DFT results

As measured, unstrained ZnO (P63mc) has a volume of 11.90 Å³/atom (298 K, diffraction). With PW91, we obtain for wurtzite ZnO (space group P63mc) (-2% uniaxial strain along [1-100]) an average volume per atom of 12.1 A^3/atom.
With r2SCAN+rVV10, we obtain for PtIrGeSi (space group Pm) an average DOS within approximately ±0.2 eV of the Fermi level of 0.143 states/eV per atom.
Calculations on Ba2AlTaO6 (space group P4/mmm) with PBE yield a Voigt–Reuss–Hill shear modulus of 104.7 GPa, an isotropic Young's modulus in the Voigt–Reuss–Hill (VRH) scheme of 256.6 GPa, an elastic stiffness coefficient c11 of 308.9 GPa, an elastic stiffness coefficient c12 of 99.82 GPa and an elastic stiffness coefficient c13 of 99.27 GPa.
As measured, unstrained AgInTe2 (chalcopyrite, I-42d) has a density of 6.12 g/cm³ (X-ray). Calculations on AgInTe2 (space group R3m) (+0.8% biaxial strain in the (11-20) plane) with PBE yield a length of lattice vector a of 4.688 Å, a unit cell dimension c of 22.65 Å, a volumetric mass density of 5.568 g/cm3, an average nearest-neighbour interatomic distance of 2.811 Å, a shortest In nearest-neighbour distance of 2.772 Å and a maximum distance from In to its first-shell neighbors of 2.973 Å.